{"compound": "KCuH2", "space_group": "I-42d", "method": "DFT-HSE06", "calculated bandgap [eV]": 3.45}
{"compound": "Zr2N2Se", "space_group": "P6_3/mmc, No. 194", "system": "(10-11)-oriented surface, t_film = 6.1 Å", "method": "DFT-HSE06", "calculated bandgap [eV]": 1.72}
{"compound": "Rb5Cl4I", "space_group": "C2/m, No. 12", "method": "DFT (LDA)", "calculated bandgap [eV]": 3.50}
{"compound": "VCl3", "space_group": "P-31m, No. 162", "system": "freestanding sheet, N = 2 layers", "method": "PBEsol+SOC", "calculated bandgap [eV]": 0.00, "experiment": "VCl3 (R-3): band gap 2.08 eV (film, 1 layer, 4.3 K, scanning tunnelling spectroscopy)"}
{"compound": "WTiSi2C4", "space_group": "P3m1, No. 156", "system": "(11-20)-oriented surface, t_film = 4.7 Å", "method": "HSE12s", "calculated bandgap [eV]": 0.00}
{"compound": "Zn6InGa8", "space_group": "R-3, No. 148", "method": "DFT-r2SCAN", "calculated bandgap [eV]": 0.00}
{"compound": "TiRh8", "space_group": "I4/mmm, No. 139", "system": "(110)-oriented surface, t_film = 11.4 Å", "method": "DFT-PBEsol", "calculated bandgap [eV]": 0.00}
{"compound": "In2Al3P5", "space_group": "R3m, No. 160", "system": "(11-20)-oriented surface, t_film = 8.0 Å", "method": "DFT-r2SCAN", "calculated bandgap [eV]": 1.72}
{"compound": "AlNbC2", "space_group": "R-3m", "method": "DFT-HSE06", "calculated bandgap [eV]": 0.00}
{"compound": "LiVSi2O6", "space_group": "C2/c", "system": "(001) surface, 7.4 Å film", "method": "DFT-PBEsol", "calculated bandgap [eV]": 0.00}
{"compound": "SrCd2Ge2", "space_group": "I4/mmm, No. 139", "system": "(100)-oriented surface, t_film = 8.9 Å", "method": "HISS", "calculated bandgap [eV]": 0.00}
{"compound": "MgZnIn", "system": "(11-20) surface slab, t ≈ 9 Å, outermost In atoms replaced with Al", "method": "DFT-HSE06", "calculated bandgap [eV]": 0.00}
{"compound": "CaOCl", "space_group": "C2/m", "system": "sheet, 2 layers", "method": "HSE06+D3", "calculated bandgap [eV]": 5.18}
{"compound": "Ga2Al3O8", "space_group": "C2/m, No. 12", "system": "(100)-oriented surface, t_film = 4.5 Å", "method": "DFT-HSE06", "calculated bandgap [eV]": 0.00}
{"compound": "Sc5SeS5", "space_group": "C2/m, No. 12", "method": "DFT-HSE06", "calculated bandgap [eV]": 0.00}
{"compound": "Ta2Ru3Al", "space_group": "P4/mmm", "system": "(110) surface, 8.8 Å film", "method": "DFT-r2SCAN", "calculated bandgap [eV]": 0.00}
{"compound": "AuCu2NiSn2", "space_group": "C2/m, No. 12", "method": "DFT-HSE06", "calculated bandgap [eV]": 0.00}
{"compound": "ScHfAg", "space_group": "Pnma, No. 62", "method": "DFT-HSE06", "calculated bandgap [eV]": 0.00}
{"compound": "Zr4NiAg", "space_group": "P4/mcc", "system": "(101) surface, 6.2 Å film", "method": "DFT-r2SCAN", "calculated bandgap [eV]": 0.00}
{"compound": "Sc2ZnAl3", "space_group": "P6_3/mmc, No. 194", "method": "r²SCAN+rVV10", "calculated bandgap [eV]": 0.00}
{"compound": "Zr3Ir2PdAl3", "space_group": "P-62m", "system": "(10-10) surface, 6.2 Å film", "method": "HISS", "calculated bandgap [eV]": 0.00}
{"compound": "Cd2SeTe", "space_group": "Pmc2_1, No. 26", "method": "DFT (LDA)", "calculated bandgap [eV]": 0.27}
{"compound": "VRu3", "space_group": "P6_3/mmc, No. 194", "system": "(10-10)-oriented surface, t_film = 4.7 Å", "method": "DFT-PBEsol", "calculated bandgap [eV]": 0.00}
{"compound": "In3Au6BiSb2", "space_group": "Cm, No. 8", "method": "DFT-HSE06", "calculated bandgap [eV]": 0.00}
{"compound": "TaNb3C2", "space_group": "Pmc2_1, No. 26", "method": "DFT-r2SCAN", "calculated bandgap [eV]": 0.00}
{"compound": "SrCa2Cu9", "space_group": "C2/m, No. 12", "system": "(100)-oriented surface, t_film = 4.2 Å", "method": "DFT-HSE06", "calculated bandgap [eV]": 0.00}
{"compound": "ScBi2S4Cl", "space_group": "C2/m, No. 12", "system": "(010)-oriented surface, t_film = 5.9 Å", "method": "HISS", "calculated bandgap [eV]": 2.03}
{"compound": "KHS", "space_group": "R3m, No. 160", "system": "(11-20)-oriented surface, t_film = 4.9 Å", "method": "mBEEF", "calculated bandgap [eV]": 3.73}
{"compound": "Sc2PtPdGa4", "space_group": "Amm2, No. 38", "method": "DFT-PBEsol", "calculated bandgap [eV]": 0.00}
{"compound": "KBaSb", "space_group": "F-43m, No. 216", "system": "(110)-oriented surface, t_film = 8.6 Å", "method": "DFT-HSE06", "calculated bandgap [eV]": 1.07}
{"compound": "MoCo2Ni", "space_group": "I-4m2, No. 119", "system": "(100)-oriented surface, t_film = 5.3 Å", "method": "DFT-HSE06", "calculated bandgap [eV]": 0.00}
{"compound": "Sn2S3", "space_group": "R-3", "method": "DFT (LDA)", "calculated bandgap [eV]": 0.41, "experiment": "Sn2S3 (Pnma): band gap 1.09 eV"}